Computed values

With PBE, we obtain for CsCl-type potassium iodide(110) (6.1 Å slab) an EA of 1.98 eV. Measurements on KI (Fm-3m) find an electron affinity of 1.2 eV. With PBE, we obtain for hexagonal InScS3(10-10) (P63/mmc) (10.8 Å slab) an EA of 4.79 eV. Calculations on CuPt-ordered Ga2PAs(11-20) (R3m) (4.0 Å slab) with PBE yield an EA of 3.65 eV. Calculations on the (100) surface of HgSO4 (Pmn21) (9.8 Å film) with PBEsol yield an EA of 6.13 eV. Calculations on an atomically thin sheet of 4H-stannic sulfide (P63mc) (number of layers: 1) with PBE+D3(BJ) yield an EA of 5.20 eV. Measurements on SnS2 (P-3m1) find an electron affinity of 4.24 eV. Calculations on alpha-cristobalite silicon(IV) oxide(001) (5.3 Å slab) with HSE06@PBE yield an EA of 3.74 eV. Experiment gives SiO2 (phase not stated) an electron affinity of 0.9 eV. Calculations on the (010) surface of Cu2InAlO4 (C2/m) (7.6 Å film) with PBEsol yield an EA of 4.31 eV. With optB88-vdW, we obtain for an atomically thin sheet of 24H-cadmium diiodide (P3m1) (3 ML) an EA of 4.00 eV. Calculations on rhombohedral germanium(II) selenide(11-20) (9.8 Å slab) with LDA yield an EA of 4.38 eV. When GeSe (Pnma) is measured, the electron affinity is 4.27 eV (ionisation energy less the band gap). With PBE+D3(BJ), we obtain for the (010) surface of GaAl2P2As (Imm2) (5.9 Å film) an EA of 4.84 eV. With r²SCAN+rVV10, we obtain for the (110) surface of zinc-blende GaP (F-43m) (7.8 Å film) an EA of 4.16 eV. Experimentally, it has an electron affinity of 3.45 eV (single crystal, (110) face, cleaved surface, approximate preliminary value, photoemission). Calculations on antifluorite disodium telluride(110) (10.2 Å slab) with PBEsol yield an EA of 2.58 eV. Calculations on a (100) film of HfO2 (about 9 Å thick) with HSE06@PBE yield an EA of 1.36 eV. With LDA, we obtain for an atomically thin sheet of rhombohedral Sb2Te3 (diantimony tritelluride) (R-3m) (3 ML) an EA of 4.63 eV. With PBE0@PBE, we obtain for the (001) surface of MgHf2O5 (Cmcm) (15.7 Å film) an EA of 1.17 eV. Calculations on chalcopyrite copper indium selenide(110) (I-42d) (6.1 Å slab) with PBEsol yield an EA of 4.55 eV. Experimentally, CuInSe2 (chalcopyrite, I-42d) has an electron affinity of 4.58 eV (300 K).